MgRuGe (space group I4mm) | r2SCAN+rVV10 | E$_{f}$: -0.3 eV atom⁻¹
NiAs-type IrSb | r2SCAN meta-GGA | E$_{f}$: -0.2 eV atom⁻¹
Ba(IO3)2 (space group Cm) | optB86b-vdW | E$_{f}$: -1.1 eV atom⁻¹ [observed: Ba(IO3)2 (C2/c): formation enthalpy -1.183 eV/atom (298 K)]
K3HTe (space group Pm-3m) | vdW-DF3-opt2 | E$_{f}$: -0.8 eV atom⁻¹
Bi4 Li2 Na3 (space group I4/mmm, no. 139) | r2SCAN+rVV10 | E$_{f}$: -0.4 eV atom⁻¹
SrGa2Br6 (space group Pnma) | r2SCAN meta-GGA | E$_{f}$: -1.4 eV atom⁻¹
Cs1 Nb1 O3 (space group C2/m, no. 12) | r2SCAN meta-GGA | E$_{f}$: -2.6 eV atom⁻¹
Co1 K1 O4 Pb1 (space group P2/c, no. 13) | r2SCAN+rVV10 | E$_{f}$: -1.3 eV atom⁻¹
Ca1 Mn1 P2 Zn1 (space group P2$_{1}$/m, no. 11) | r2SCAN meta-GGA | E$_{f}$: -0.9 eV atom⁻¹
KCdGeAs2 (space group P-1) | r2SCAN+rVV10 | E$_{f}$: -0.4 eV atom⁻¹
BaH2S2 (space group R-3m) | r2SCAN+rVV10 | E$_{f}$: -1.0 eV atom⁻¹
In2 Pb1 S4 Zr2 (space group P$\bar{3}$m1, no. 164) | r2SCAN+rVV10 | E$_{f}$: -1.2 eV atom⁻¹
CaCoSi2O6 (space group C2/c) | r2SCAN+U | E$_{f}$: -2.9 eV atom⁻¹
Nb1 O2 Ti1 (space group R$\bar{3}$m, no. 166) | r2SCAN meta-GGA | E$_{f}$: -2.5 eV atom⁻¹
NaBaHI (space group P4/nmm) | r2SCAN+rVV10 | E$_{f}$: -1.0 eV atom⁻¹
PbCl2-type BaBr$_{2}$ | r2SCAN meta-GGA | E$_{f}$: -2.5 eV atom⁻¹ [observed: formation enthalpy -757.2 kJ/mol (quoted from a thermochemical compilation)]
Cd4 Cs1 Sb2 Sn1 (space group P4/mmm, no. 123) | DFT (PBEsol) | E$_{f}$: -0.2 eV atom⁻¹
B13 H1 Os8 Ru2 (space group R3m, no. 160) | r2SCAN meta-GGA | E$_{f}$: -0.2 eV atom⁻¹
Br3 Ge2 La3 (space group P2$_{1}$/m, no. 11), spin-restricted | r2SCAN+rVV10 | E$_{f}$: -1.6 eV atom⁻¹
KBa3F6 (space group P-3m1), no spin | rev-vdW-DF2 | E$_{f}$: -3.5 eV atom⁻¹
ordered K$_{0.75}$Na$_{0.25}$H (space group R$\bar{3}$m, no. 166) | r2SCAN+rVV10 | E$_{f}$: -0.3 eV atom⁻¹
As1 K1 S2 (space group Cc, no. 9) | r2SCAN+rVV10 | E$_{f}$: -0.7 eV atom⁻¹
Ca1 Ga1 Ge1 (space group P6$_{3}$/mmc, no. 194) | DFT (PBEsol) | E$_{f}$: -0.6 eV atom⁻¹
Cs1 Nb2 Te4 (space group Pmm2, no. 25) | vdW-DF3-opt2 | E$_{f}$: -0.6 eV atom⁻¹